Formula, Space group, Case, experiment, Theory, Result
YPd3Ge, P4mm, -, -, r²SCAN, V/N 18 Å^3/atom
BaSnSTe, Pmm2, on the lattice of BaNiSTe, -, GGA-PBEsol, density of states within about 0.2 eV of the Fermi energy 0.420 states/eV per atom
Ga4Mn, Im-3m, uniaxial strain ε = -1.5% along [111], -, SevenNet-0 (machine-learned potential), V/N 18 Å^3/atom
WMo3, R-3m, +2.4% uniaxial strain along [1-100], -, PET-MAD-S 1.6 (machine-learned potential), strain energy Es 7.235 meV/atom; uniaxial stress (tension positive) 5.989 GPa
InGa3N4, P63mc, +2.25% shear strain between [1-100] and [0001], "InGa3N4 (alloy, P63mc): band gap 2.55 eV (film, 105 nm, 295 K, optical transmission)", PBE0@PBE, calculated minimum vertical band gap 2.911 eV
O8Si2SnTi, Pm, -, -, MACE-MPA-0 (machine-learned potential), V/N 10 Å^3/atom
CaS4Ti2, Fd-3m, -, -, LDA, calculated energy band gap 0.0 eV
Br4CuSb, P2/m, -, -, vdW-DF2, V/N 31 Å^3/atom